formula  space group  case  method  calculated energy gap [eV]  experiment
zinc tin oxide ZnSnO<sub>2</sub>  Imma  in the CdSnO<sub>2</sub> lattice  DFT-LDA  0.99  -
KAuSeO<sub>6</sub>  P312  at 4 GPa  HSE06@PBE  3.06  -
thallium phosphide TlP  Pm-3m  -  PBEsol+SOC  0.00  -
Si<sub>7</sub>C<sub>3</sub>Ge<sub>4</sub>  R3m  -  vdW-DF-C09  0.00  -
Mn-Fe-Pd-Ni compound MnFePd<sub>3</sub>Ni<sub>3</sub>  Pmmm  -  r²SCAN  0.00  -
Bi<sub>3</sub>SbSe<sub>6</sub>  -  nanosheet  PBE0@PBE  1.84  -
Zr<sub>2</sub>GeSiO<sub>8</sub>  P3m1  -  GGA-PBEsol  3.82  -
Y2ZnZrO6  P21/c  -  HSE06@PBE  5.00  -
In<sub>3</sub>GaSe<sub>2</sub>S<sub>2</sub>  P3m1  -3% (0001) biaxial strain  PBE+D3(BJ)  1.12  -
indium gallium aluminum nitride In<sub>2</sub>GaAl<sub>3</sub>N<sub>6</sub>  Cm  -  HSE06@PBE  2.71  -
B3 LiCl  -  -  PBE0  8.20  LiCl (Fm-3m): band gap 9.4 eV
tungsten sulfide WS<sub>2</sub>  P6<sub>3</sub>/mmc  -2.4% (0001) biaxial strain  HSE06@PBE  1.39  unstrained WS2 (P63/mmc): band gap 1.4 eV (bulk, indirect)
InAlPAs  Pm  uniaxial strain ∥ [010]: +3%, transverse dimensions constant  HSE06@PBE  1.53  -
tin titanium oxide SnTiO<sub>4</sub>  F-43m  -  r2SCAN0  6.88  -
Li-Ag-Cd compound LiAg<sub>2</sub>Cd  Fm-3m  in the ScAg<sub>2</sub>Cd lattice  GGA-PBEsol  0.00  -
indium gallium aluminum nitride InGaAlN<sub>3</sub>  P3m1  -  HSE06@PBE  1.87  -